According to r²SCAN, barium tetragermanate (BaGe₄O₉) (P321) has an average linear thermal expansion coefficient at 300 K of 5.2 ppm/K, an average linear thermal expansion coefficient between 300 and 1000 K of 6.5 ppm/K, a fully quasi-harmonic thermal expansion coefficient at 300 K of 5.3 ppm/K, a mean Gruneisen coefficient γ(300 K) of 0.68, a thermal pressure coefficient γV at 300 K of 1.5 MPa/K and a relative volume increase due to zero-point motion of 0.62 % of volume.

At the r2SCAN+rVV10 level, hexagonal graphite (carbon) shows an average linear thermal expansion coefficient at 300 K of 7.2 ppm/K, a fully quasi-harmonic thermal expansion coefficient at 300 K of 8.3 ppm/K, a mean Gruneisen coefficient γ(300 K) of 0.49, a thermal pressure coefficient γV at 300 K of 0.79 MPa/K, a relative volume increase due to zero-point motion of 0.99 % of volume and a mean atomic volume Vat (T = 300 K) of 8.84 A^3/atom. In the lab, C (P63/mmc) shows a linear thermal expansion coefficient of 7.8 10⁻⁶/K (graphite, 293 K, overall, not along one axis), a Grüneisen parameter of 0.38 (graphite, along c) and a volume of 8.82 Å³/atom (diffraction).

At the r²SCAN level, Ca2YW2O8(AsO4) (I41/a) shows an average linear thermal expansion coefficient at 300 K of 11.0 ppm/K, an average linear thermal expansion coefficient between 300 and 1000 K of 12.3 ppm/K, a fully quasi-harmonic thermal expansion coefficient at 300 K of 11.8 ppm/K, a mean Gruneisen coefficient γ(300 K) of 1.45, a thermal pressure coefficient γV at 300 K of 3.5 MPa/K and a relative volume increase due to zero-point motion of 0.73 % of volume.

According to r2SCAN+rVV10, Ga₄BiAs₃ (Amm2) has an average linear thermal expansion coefficient at 300 K of 6.6 ppm/K, an average linear thermal expansion coefficient between 300 and 1000 K of 7.2 ppm/K, a fully quasi-harmonic thermal expansion coefficient at 300 K of 6.8 ppm/K, a mean Gruneisen coefficient γ(300 K) of 0.79, a thermal pressure coefficient γV at 300 K of 1.3 MPa/K and a relative volume increase due to zero-point motion of 0.36 % of volume.